With DFT (LDA), we obtain for BiTaK2O6 [Fm-3m, cubic] (remark: doubtful) a hole effective mass (harmonic mean over directions) of 1.428 m0. Calculations on Ba4PoTe3 [Pm-3m, cubic] with DFT-HSE06 yield a computed band gap of 2.25 eV. With HISS+SOC, we obtain for SnIn2BeAs2P2 [C2, monoclinic] (at 2 GPa) a computed lowest direct band-gap energy E_dir of 1.762 eV. With r2SCAN+SOC, we obtain for CdCu4Sc [F-43m, cubic] (+2.4% biaxial strain in the (110) plane) a N(E) within ~0.2 eV of EF of 0.477 states/eV per atom, an E(ε) − E(0) of 11.71 meV atom⁻¹ and an average in-plane stress (tensile positive) of 5.184 GPa. Calculations on LaSO3Cl [P21/m] with DFT (LDA) (remark: doubtful) yield a hole effective mass (harmonic mean over directions) of 5.596 m0. With optB88-vdW, we obtain for Al2CuNi [P3m1, trigonal] a mean atomic volume of 13.6 Å³ per atom. With DFT-PBEsol, we obtain for GaYO2Te [P4mm, tetragonal] a mean atomic volume of 17.9 Å³ per atom. With rVV10, we obtain for CuI [Cmme] a ρ_calc of 5.136 g/cm^3, an avg. NN distance rNN of 2.508 angstrom, an a of 5.250 angstrom, a lattice constant b of 7.016 angstrom, a lattice parameter c of 6.687 angstrom and a mean bond length between the Cu site and its 6 nearest neighbours of 2.880 angstrom. Experiment gives CuI (F-43m) a density of 5.6 g/cm³. Calculations on Ru3NbTaTi [P4mm, tetragonal] with r2SCAN+rVV10 yield a N(E) within ~0.2 eV of EF of 0.723 states/eV per atom. With rVV10, we obtain for Sb2S3 [P2_1/c, monoclinic] (+1.6% biaxial strain in the (010) plane) a mean atomic volume of 27.2 Å³ per atom. When unstrained Sb2S3 (Pnma) is measured, the volume is 24.30 Å³/atom (diffraction). Calculations on Ga3P2Sb [Cm] with HISS yield a mean atomic volume of 22.6 Å³ per atom. With BLYP, we obtain for Ga3Ca2Si [Cm, monoclinic] (remark: doubtful: it includes the strain energy of another functional's geometry) a ΔHf of -0.39 eV atom⁻¹. With MACE-MPA-0 (machine-learned potential), we obtain for MoRbSeO6 [P312, trigonal] a mean atomic volume of 17.0 Å³ per atom. Calculations on tetragonal WO3 [P4/ncc, tetragonal] (-1% biaxial strain in the (001) plane) with HISS yield a computed band gap of 3.00 eV. As measured, unstrained WO3 (P21/c) has a band gap of 2.7 eV (indirect). With PET-OMat-S (machine-learned potential), we obtain for CrWTa4 [P4/mmm, tetragonal] a ΔHf of -0.03 eV atom⁻¹. With DFT-HSE06, we obtain for ordered Al0.4In0.2Ga0.4As [Cm, monoclinic] a CBM effective mass of 0.09 m0. With DFT-r2SCAN, we obtain for Ga2Al5As5Bi2 [R3m, rhombohedral] a N(E) within ~0.4 eV of EF of 0.067 states/eV per atom. With SCAN+rVV10, we obtain for CuAlS2 [P-4m2] a computed band gap of 2.01 eV. As measured, CuAlS2 (I-42d) has a band gap of 3.5 eV (optical absorption and thermoreflectance). Calculations on PuCl3 [P63/m] (+1.5% biaxial strain in the (0001) plane) with PBEsol+SOC yield a magnetic moment of 1.17 μB per atom. With DFT-PBEsol, we obtain for InPt6Si [P4/mmm, tetragonal] (remark: without LO-TO splitting) a highest phonon wavenumber at q = 0 (without LO–TO splitting) of 210 cm⁻¹. Calculations on Zn2YGe [P4/mmm, tetragonal] (+0.8% biaxial strain in the (001) plane) with DFT-HSE06 (remark: without LO-TO splitting) yield a highest phonon wavenumber at q = 0 (without LO–TO splitting) of 213 cm⁻¹. Calculations on Sn2Ir3Ti3Li3Si [Imm2, orthorhombic] with mBEEF yield an excess enthalpy over a mechanical mixture of F-43m LiTiIrSn and F-43m LiTiIrSi of 7.140 meV atom⁻¹. With HSEsol, we obtain for Cu2P [Fm-3m, cubic] a computed band gap of 0.00 eV. With DFT-r2SCAN, we obtain for YRa2AsO6 [Fm-3m, cubic] a mean atomic volume of 14.3 Å³ per atom. With DFT-r2SCAN, we obtain for AgBi4LaS8 [R3m, rhombohedral] a hole effective mass (harmonic mean over directions) of 1.160 m0. With HSEsol, we obtain for Sn3S5Se [Cm, monoclinic] a computed band gap of 1.81 eV. With mTASK, we obtain for TaCu3S2Te2 [Cmm2, orthorhombic] (at 4 GPa) a computed lowest direct band-gap energy E_dir of 1.974 eV. Calculations on MgSc2Ag [Fm-3m] with DFT-HSE06 yield an incompressibility of 66 GPa. Calculations on BGa3Al4N8 [P3m1, trigonal] with DFT-PBEsol yield a hole effective mass (harmonic mean over directions) of 0.701 m0, a G_VRH of 71.68 GPa, an E_VRH of 192.6 GPa, a C11 of 291.7 GPa and a C12 of 205.9 GPa. Calculations on Ba2NF [R-3m, rhombohedral] with DFT-PBEsol yield a G_VRH of 24.99 GPa, an E_VRH of 64.79 GPa, a C11 of 95.63 GPa, a C12 of 36.16 GPa and a C13 of 35.57 GPa. Calculations on PtSb2 [Fm-3m] with WC (remark: doubtful) yield an average Fermi velocity of 6.687 10⁵ m/s. With PET-OMat-S (machine-learned potential), we obtain for Zn3Pt3ZrHf2 [Amm2, orthorhombic] a transverse sound velocity vt of the polycrystalline aggregate of 2.045 km s⁻¹ and a θD from elastic constants of 263.5 K.